Computed values

r²SCAN run on Ru2BaGe2 (space group Fddd) finished: electron-phonon resistivity at 300 K = 71.0 uOhm cm
r²SCAN run on rock-salt InAs (space group Fm-3m) finished: electron-phonon resistivity at 300 K = 34.0 uOhm cm
r²SCAN run on Ti4C3N (space group R-3m) finished: electron-phonon resistivity at 300 K = 14.0 uOhm cm
GGA-PBEsol run on Co20Mn3B6 (space group Fm-3m) finished: electron-phonon resistivity at 300 K = 140.0 uOhm cm
r²SCAN run on AlTi4CN2 (space group P63/mmc) finished: electron-phonon resistivity at 300 K = 97.0 uOhm cm
GGA-PBEsol run on AlCo4Fe3 (space group P4/mmm) finished: electron-phonon resistivity at 300 K = 4.3 uOhm cm
GGA-PBEsol run on Mn2As (space group P4/nmm) finished: electron-phonon resistivity at 300 K = 170.0 uOhm cm
r²SCAN run on Hf3AlN (space group Cmcm) finished: electron-phonon resistivity at 300 K = 30.0 uOhm cm
r²SCAN run on InSm2Ge2 (space group P4/mbm) finished: electron-phonon resistivity at 300 K = 51.0 uOhm cm
r²SCAN run on MoW7 (space group Im-3m) finished: electron-phonon resistivity at 300 K = 5.3 uOhm cm
r²SCAN run on cubic TmH2 finished: electron-phonon resistivity at 300 K = 14.0 uOhm cm
GGA-PBEsol run on spinel Cr2CuSe4 finished: electron-phonon resistivity at 300 K = 71.0 uOhm cm [measured: resistivity = 280 μΩ cm (polycrystal, 295 K, van der Pauw)]
r²SCAN run on Mg23La6P (space group Fm-3m) finished: electron-phonon resistivity at 300 K = 110.0 uOhm cm
r²SCAN run on Sr3Pd4Ge4 (space group Immm) finished: electron-phonon resistivity at 300 K = 42.0 uOhm cm
r²SCAN run on La3Te2S (space group P-3m1) finished: electron-phonon resistivity at 300 K = 45.0 uOhm cm
r²SCAN run on PrSn3 (space group Pm-3m) finished: electron-phonon resistivity at 300 K = 30.0 uOhm cm